DFT results

| crystal | symmetry | system | theory | remark | result | experimental value |
|---|---|---|---|---|---|---|
| silicon dicarbide (SiC2) | P-3m1 | - | r2SCAN | - | volume 9.1 Å³/atom | - |
| SnGe2O6 | C222 | - | PBE | - | theoretical band gap 2.60 eV | - |
| AlGa2P2As | Imm2 | - | GFN1-xTB (tight binding) | - | volume 22.4 Å³/atom | - |
| ordered Mo0.75W0.25Se2 | Pmm2 | biaxial ε∥ = +0.75%, (010) plane | r2SCAN+rVV10 | - | theoretical band gap 0.83 eV | - |
| wurtzite ZnO | P63mc | +3% biaxial strain in the (0001) plane | GW (G0W0@PBE) | - | theoretical smallest direct gap 2.031 eV | unstrained ZnO (P63mc): band gap = 3.4 eV |
| Bi2Te3 | - | sheet | PBEsol | - | ionization energy 5.42 eV | - |
| NaCr2O4 | Imma | - | PBEsol | not the ground state; doubtful: the average over energy may be far from the value at the Fermi level itself, and can even change the other way | density of states within about 0.4 eV of the Fermi level 0.583 states/eV per atom | - |
| ordered W0.5Mo0.5O3 | - | sheet, biaxial strain ε∥ = +2% | PET-MAD-S 1.6 (machine-learned potential) | - | energy relative to the unstrained cell 12.09 meV/atom; mean in-plane stress, positive in tension 5.427 N/m | - |
| ordered LaSb0.25As0.75 | Pm-3m | - | AM05 | doubtful | shear modulus (Hill average) 27.04 GPa; Young's modulus (Hill average) 70.80 GPa; elastic constant C11 136.9 GPa; elastic constant C12 24.35 GPa; elastic constant C44 15.75 GPa; Poisson's ratio (Hill average) 0.309 | - |
| Zr3Nb3CN5 | Cm | - | r2SCAN | - | theoretical band gap 0.00 eV | - |
| Cr2SbTe | P-6m2 | -1.2% biaxial strain in the (0001) plane | SevenNet-0 (machine-learned potential) | - | volume 21.5 Å³/atom | - |
| YTiS3 | Pm-3m | - | PBEsol | - | lattice constant a 4.612 Å; density 3.942 g/cm³; mean distance to the nearest neighbour 2.497 Å | - |
| In6PAs4Sb | P3m1 | - | PET-OMat-S (machine-learned potential) | - | elastic constant C44 21.04 GPa | - |
| ZrTiCu2 | Amm2 | -1.6% biaxial strain in the (100) plane | PBEsol | - | longest distance from Zr to its first shell of neighbours 3.177 Å; strain normal to the (100) plane 1.653 % | - |
| SnZnSe2 | R-3m | - | PET-MAD-S 1.6 (machine-learned potential) | - | volume 22.7 Å³/atom | - |
| Hf2RuNiSi2 | R-3m | at 6 GPa | LDA | - | change in volume -3.474 % | - |
| tungsten(IV) sulfide (WS2) | - | sheet, using the WSe2 cell parameters | LAK | without LO-TO splitting | top optical phonon 408 cm-1 | - |
| V2C | P-3m1 | - | PET-OMAD-S (machine-learned potential) | - | elastic constant C44 53.63 GPa; Poisson's ratio (Hill average) 0.324; longitudinal speed of sound in a polycrystal 7.480 km/s; transverse speed of sound in a polycrystal 3.820 km/s; elastic Debye temperature 580.8 K | V2C (phase not stated): Debye temperature = 490 K (calorimetric, low-temperature specific heat) |
| WNbTe4 | - | sheet, biaxial strain ε∥ = -1% | PBEsol | - | theoretical band gap 0.00 eV | - |
| CoIr2Si6 | Immm | - | optB86b-vdW | - | density of states within about 0.2 eV of the Fermi level 0.354 states/eV per atom | - |
| ordered PbZr0.5Hf0.5O3 | P4mm | using the Pb2ZrTiO6 cell parameters | HSE06 | - | theoretical band gap 3.23 eV | - |
| chromic arsenate (CrAsO4) | Cmcm | - | PBEsol | not the ground state | largest spin moment on one atom 2.764 μB | - |
| platinum digermanide (PtGe2) | Pnnm | biaxial ε∥ = -1%, (001) plane | r2SCAN | - | density of states within about 0.2 eV of the Fermi level 0.379 states/eV per atom; energy relative to the unstrained cell 2.485 meV/atom; mean in-plane stress, positive in tension -1.975 GPa | - |
| CdAgCu | Imma | - | PBEsol | - | volume 16.4 Å³/atom | - |
| HgZn2SeTe2 | P3m1 | - | Stillinger-Weber (force field) | - | volume 27.9 Å³/atom | - |
| LiCuS | P4/nmm | - | r2SCAN | - | energy relative to the F-43m order 26.57 meV/atom | - |
| ScCu3In2O6 | C2/m | uniaxial [100] strain of -2.25% | PBE | - | mean electron mass 0.55 m_e | - |
| barium titanium oxide (BaTiO3) | Pm-3m | using the PbTiO3 cell parameters | r2SCAN | doubtful | hole mass (harmonic mean over directions) 1.153 m_e | - |
| Pd6MnO8 | Fm-3m | - | LDA | - | density of states within about 0.4 eV of the Fermi level 0.625 states/eV per atom; spin polarisation near the Fermi level -4.84 %; largest spin moment on one atom 2.460 μB | - |
| YGaN2 | P3m1 | - | PBE | without LO-TO splitting | top optical phonon 606 cm-1 | - |
| Al3SbAs2 | P3m1 | biaxial ε∥ = -1.5%, (0001) plane | PBEsol+D3 | - | mean electron mass 0.31 m_e | - |
| Sc8Zr3Fe4 | Fm-3m | - | PBE | - | net moment 0.06 μB/atom | - |